Simulation summary

[MACE-MPA-0 (machine-learned potential)] ZrHfCN in P4/mmm: volume = 12 Å3/atom
[DFT (PBEsol)] Si3Sn in P3m1: volume = 23 Å3/atom
[PET-OMAD-S (machine-learned potential)] MoWGe₂Si₂ in P4mm, superlattice with a 1 + 1 repeat: volume = 14 Å3/atom
[SevenNet-l3i5 (machine-learned potential)] Cd₂MgN₂ in I4/mmm: volume = 16 Å3/atom
[rVV10] NbWSSe₃ in Pmm2: volume = 22 Å3/atom
[LAK] CsKSn2P2 in P3m1, 2 + 2 superlattice: volume = 33 Å3/atom
[PET-OMat-S (machine-learned potential)] Pb₃CdSe₄ in R3̄m: volume = 28 Å3/atom
[SevenNet-l3i5 (machine-learned potential)] CeYCu₄Si₂Ge₂ in P4mm, superlattice with a 1 + 1 repeat: volume = 17 Å3/atom
[DFT (PBEsol)] Mo₂TiVSi₄ in Pmm2: volume = 14 Å3/atom
[DFT (PBE)] LiSbSe₂ in Pmmn: volume = 24 Å3/atom
[r2SCAN meta-GGA] ordered Hf₀.₅Ti₀.₅Si in P2₁/m: volume = 16 Å3/atom
[DFT (PBEsol)] MoGeSi in Cmmm: volume = 14 Å3/atom
[DFT (PBEsol)] PdCoSi₂ in Pmmn: volume = 13 Å3/atom
[DFT (PBE)] Co₂Pd₂Si₃Ge in Pm: volume = 14 Å3/atom
[PET-OMAD-S+D3(BJ) (machine-learned potential)] MoSSe in P6̄m2: volume = 17 Å3/atom
[DFT (PBE)] IrNiCu₂ in P3m1: volume = 13 Å3/atom
[PET-OMat-S (machine-learned potential)] MoWSi₂C₄ in P3m1, superlattice with a 2 + 2 repeat: volume = 12 Å3/atom
[PET-OMAD-S (machine-learned potential)] ordered Hf₀.₅Zr₀.₅C in C2/m: volume = 12 Å3/atom
[MACE-MPA-0 (machine-learned potential)] ordered Hf₀.₅Ti₀.₅O₂ in P2₁2₁2: volume = 11 Å3/atom
[DFT (PBEsol)] SrCaScReO₆ in R3̄m, superlattice with a 2 + 2 repeat: volume = 12 Å3/atom
[DFT-LDA] Ga₃AlN₂SbP in Cm, superlattice with a 1 + 1 repeat: volume = 17 Å3/atom
[DFT (PBEsol)] SiGe in I-4m2, 3 + 3 superlattice: volume = 21 Å3/atom
[WC] ferrite (Fe): volume = 11 Å3/atom [observed: volume 11.78 Å³/atom (diffraction)]
[DFT (PBEsol)] D0a MoNi₃: volume = 11 Å3/atom [observed: volume 11.90 Å³/atom (diffraction)]